crystal, space group, system, theory, remark, magnetic moment per atom [μ_B/atom], experiment
rock-salt holmium monobismuthide, -, "(001) facet, d_slab = 6.3 Å", WC, -, 1.9, -
L10 NiFe, P4/mmm, -, rVV10, -, 1.6, "NiFe (alloy, Fm-3m): saturation moment per atom = 1.64 μB (magnetic induction)"
H2FeO2, P-3m1, -, LDA+U, -, 0.8, -
B20 MnSi, P213, "(001) surface, 6.7 Å film", PBE, -, 0.9, -
Fe5Ni, Cmmm, "(100) facet, d_slab = 8.1 Å", PBE, -, 2.4, -
Li2VAlO4, -, "slab model of the (100) surface, ~10 Å thick, indexed on the ordered crystal's axes, outermost V replaced by Co", r2SCAN, -, 0.2, -
LiMnS2, R-3m, "(11-20) facet, d_slab = 5.3 Å", PBE, not the ground state, 1.0, -
CoCu2, Fm-3m, -, r2SCAN, -, 0.7, -